First-principles data

crystal	symmetry	case	method	remark	result	experimental value
Mg₂CdZnO₄	Pm, #6	Ag_Cd (site 1 of 2), 1 in 4	PBEsol+D3(BJ)	-	computed widest gap near the Fermi level 0.645 eV; computed gap between filled and empty levels 0.000 eV	-
Pb6Cd2SeTe7	Pm	neutral Pb-on-Cd antisite (next to 6 Te), 32-atom cell	HSE	-	computed widest gap near the Fermi level 1.004 eV; computed gap between filled and empty levels 1.004 eV	-
FeGa₃ (iron trigallide)	P4₂/mnm, #136	Ru_Fe, 1 in 8	AM05	-	computed widest gap near the Fermi level 0.328 eV; computed gap between filled and empty levels 0.328 eV	-
WAlO₄	C2/m, #12	Br_O (site 2 of 3), 1 in 24	HSE	doubtful: two programs disagree under PBEsol	computed widest gap near the Fermi level 1.078 eV; net spin moment of the cell 1 μB	-
Cs₂CdS₂	Ibam, #72	Zn_Cd, 1 in 6	r²SCAN	-	computed widest gap near the Fermi level 2.858 eV; computed gap between filled and empty levels 2.858 eV	-
BaCuAsS₄	I4̄, #82	Se_S, 6.25% Se	DD-r2SCANH	-	computed widest gap near the Fermi level 2.307 eV; computed gap between filled and empty levels 2.307 eV	-
InAl₄PSb₄	I4̄, #82	As_Sb, 1 in 12	HSE	-	computed widest gap near the Fermi level 1.802 eV; computed gap between filled and empty levels 1.802 eV	-
orthorhombic magnesium tin nitride	-	vanadium substituting for tin, 1 in 8	PBE0	doubtful	computed widest gap near the Fermi level 1.930 eV	undoped MgSnN2 (alloy, Fm-3m): band gap = 2.3 eV
MgCuInTe3	Cm	-	DFT-LDA	-	computed widest gap near the Fermi level 0.489 eV; computed gap between filled and empty levels 0.489 eV	-
ZnAs₂ (zinc diarsenide)	P2₁/c, #14	-	GGA-PBEsol	-	computed widest gap near the Fermi level 0.235 eV; computed gap between filled and empty levels 0.235 eV	band gap = 0.9 eV (298 K)
Cd4ZnSeTe4	Cm	-	optB86b-vdW	-	computed widest gap near the Fermi level 0.506 eV; computed gap between filled and empty levels 0.506 eV	-
Pb₃TiO₅	P2₁, #4	-	HSE	-	computed widest gap near the Fermi level 3.602 eV; computed gap between filled and empty levels 3.602 eV	-
chalcopyrite copper gallium sulfide	I4̄2d, #122	-	r²SCAN	doubtful: two programs disagree under PBEsol	computed widest gap near the Fermi level 1.257 eV; computed gap between filled and empty levels 1.257 eV	band gap = 2.4 eV (chalcopyrite)
AgAsS	Pnma, #62	Bi_As, 1 in 8	HSEsol	-	computed widest gap near the Fermi level 0.465 eV; computed gap between filled and empty levels 0.465 eV	-
VPt₃S₄Se₄	-	Fe_Pt (next to 3 S and 3 Se) in a sheet, 1 in 9	HISS	-	computed widest gap near the Fermi level 0.559 eV; computed gap between filled and empty levels 0.559 eV; net spin moment of the cell 3 μB; largest spin moment on one atom 1.387 μB	-
Ga₄B₃P₇	Cm, #8	neutral V_P (site 6 of 7), 42-atom cell	DD-PBE0	-	computed widest gap near the Fermi level 0.436 eV; computed gap between filled and empty levels 0.436 eV; net spin moment of the cell 1 μB; largest spin moment on one atom 0.302 μB	-
SiC (silicon carbide)	P3m1, #156	O_C (site 1 of 5), 1 in 35	HSE	-	computed widest gap near the Fermi level 2.129 eV	undoped SiC (α, P63mc): band gap = 3.0 eV (300 K)
InAl₃As₃Sb	P3m1, #156	-	DFT-LDA	-	computed widest gap near the Fermi level 0.219 eV; computed gap between filled and empty levels 0.219 eV	-
HfSnO4	Pmn21	-	HSE06@PBE	-	computed widest gap near the Fermi level 4.125 eV; computed gap between filled and empty levels 4.125 eV	-
K₅AuP₂	P6₃/mmc, #194	-	r²SCAN	-	computed widest gap near the Fermi level 0.846 eV; computed gap between filled and empty levels 0.846 eV	-
perovskite YTiO3	Pnma	Sc substituting for Y, 1 in 8	r2SCAN+rVV10	-	computed widest gap near the Fermi level 3.191 eV; computed gap between filled and empty levels 0.067 eV	undoped YTiO3 (Pnma): band gap = 0.6 eV (single crystal, 4 K, absorption onset)
ZrSiO4	I41/amd	Cd substituting for Si, 1 in 6	B3PW91	-	computed widest gap near the Fermi level 3.088 eV; computed gap between filled and empty levels 2.541 eV; net spin moment of the cell 2 μB; largest spin moment on one atom 0.496 μB	undoped ZrSiO4 (body-centred tetragonal, I41/amd): band gap = 6.5 eV (approximate)
TiMnO₄	I4̄m2, #119	Fe_Mn, 1 in 5	HSE	-	computed widest gap near the Fermi level 1.256 eV; computed gap between filled and empty levels 1.256 eV; net spin moment of the cell 16 μB; largest spin moment on one atom 3.526 μB	-
In4NP3	Pmm2	-	LC-ωPBE+SOC	-	computed widest gap near the Fermi level 4.749 eV; computed gap between filled and empty levels 4.749 eV	-